r²SCAN predicts that BaSi [Cmcm] has an energy of formation of -0.5 eV per atom. Experimentally, it has a formation enthalpy of -100.2 kJ/mol (powder, Knudsen effusion vapour pressures).
r²SCAN predicts that Ag4GeTe4 [P21/c] has an energy of formation of -0.1 eV per atom.
r²SCAN predicts that BiMnO3 [Pnma] has an energy of formation of -1.7 eV per atom.
r2SCAN+rVV10 predicts that In₄PS₃ [I4/mmm] has an energy of formation of -0.5 eV per atom.
r²SCAN gives Sc₆Pd₅ [Immm] an energy of formation of -0.8 eV per atom.
r²SCAN predicts that AgTaO3 [Pm-3m] has an energy of formation of -2.2 eV per atom.
r²SCAN predicts that YIn7 [Fm-3m] has an energy of formation of -0.2 eV per atom.
r2SCAN0 predicts that α-Zn₃V₂O₈ has an energy of formation of -2.2 eV per atom.
r²SCAN gives Zr₈C₃O₂ [C2/m] an energy of formation of -1.4 eV per atom.
r²SCAN gives LiTaNb₂ [Cmmm] an energy of formation of 0.2 eV per atom.
r²SCAN gives TaZn₂Al [P4/mmm] an energy of formation of -0.2 eV per atom.
r2SCAN+rVV10 gives MnNi₆As [P4/mmm] an energy of formation of -0.2 eV per atom.
r²SCAN gives CdZn₂S₃ [Cc] an energy of formation of -0.9 eV per atom.
r²SCAN predicts that MnNi₇ [Fm3̄m] has an energy of formation of -0.1 eV per atom.
r²SCAN gives Sc₃AuO [Imma] an energy of formation of -1.8 eV per atom.
r²SCAN predicts that Cs₃Bi₄ [Immm] has an energy of formation of -0.4 eV per atom.
r²SCAN predicts that CsTa(PO₄)₂ [C2/m] has an energy of formation of -2.7 eV per atom.
r²SCAN predicts that Sc₅O₆ [C2/m] has an energy of formation of -3.4 eV per atom.
r²SCAN predicts that TiNiSi-type MnCoSi has an energy of formation of -0.5 eV per atom.
r²SCAN gives Y₂ZnAl₃ [Cmce] (without spin polarization) an energy of formation of -0.5 eV per atom.
r2SCAN+rVV10 gives Sr₃AlAs₃ [Cmce] an energy of formation of -1.3 eV per atom.
r²SCAN predicts that Ni₇Al [I4/mmm] has an energy of formation of -0.2 eV per atom.
HSE predicts that BeZnSi₂P₄ [I4̄2m] has an energy of formation of -0.4 eV per atom.
r2SCAN+rVV10 gives Ti₃Mo₁₃ [Amm2] an energy of formation of -0.1 eV per atom.
GGA-PBEsol predicts that Nb₂Cr₂C₃ [C2/m] has an energy of formation of -0.4 eV per atom.
optB86b-vdW gives Co2Si-type Sr₂Ge an energy of formation of -0.6 eV per atom.
r²SCAN predicts that LuHfN₂ [R3̄m] has an energy of formation of -2.0 eV per atom.
r²SCAN gives SrZn₂O₃ [Immm] an energy of formation of -2.1 eV per atom.
r²SCAN predicts that α-ThSi2-type LaGe₂ has an energy of formation of -0.8 eV per atom.
r²SCAN gives Mg₂Mn₃Al [P6₃/mmc] an energy of formation of -0.1 eV per atom.
r²SCAN predicts that Nb₃Mo₂Ru [P3̄m1] has an energy of formation of -0.2 eV per atom.
r²SCAN predicts that InGa₃O₆ [R3] has an energy of formation of -2.0 eV per atom.